Computed values

vdW-DF2 predicts that SnGeSi2C2 (Pmm2) (2 + 2 superlattice) has an atomic volume of 16.8 Å³ per atom.
HSE06 gives Mg2Pt2AlGa (P-3m1) (2 + 2 superlattice) a N(E) within ~0.4 eV of EF of 0.262 states/eV per atom.
OFR2 gives Mo4Rh2CoNi (Pmm2) (1 + 1 superlattice) (remark: doubtful: it includes the strain energy of another functional's geometry) a ΔEf of -0.09 eV/atom.
PET-OMat-S (machine-learned potential) predicts that Mg3Cd3SeSTe4 (Cm, no. 8) (superlattice period 1 + 1) has a ΔEf of -0.77 eV/atom.
r2SCAN+D3(BJ) predicts that ZrTiSe2H2Br2 (R3m, no. 160) (superlattice period 1 + 1) has a directionally averaged hole effective mass (harmonic mean) of 0.968 m_e.
SCAN predicts that CuPtCo2O4 (P2/c) (2 + 2 superlattice) has a N(E) within ~0.4 eV of EF of 0.227 states/eV per atom.
r2SCAN-L predicts that FeCo2Zn (Fm-3m, no. 225) (remark: doubtful: it includes the strain energy of another functional's geometry) has a ΔEf of -0.05 eV/atom.
r2SCAN+D3(BJ) gives SnPtSSe3 (Cm) an atomic volume of 23.0 Å³ per atom.
PBEsol predicts that V6PdPt (P-4m2, no. 115) (superlattice period 2 + 2) has a bulk modulus B0 of 228 GPa.
HSE06 gives TaNbCo (P4/mbm) (1 + 1 superlattice) a calculated bandgap of 0.00 eV.
r2SCAN predicts that VCoSi (P6_3/mmc, no. 194) has an atomic volume of 11.6 Å³ per atom. As measured, VCoSi (Pnma) has a volume of 12.23 Å³/atom (293 K, diffraction).
PBEsol gives Mg2Cd2CoCu3 (P4/mmm, no. 123) (superlattice period 2 + 2) (remark: doubtful: differences from other cells or methods may come from unequal k-meshes, smearings or other settings) a net magnetization of 0.13 Bohr magnetons per atom.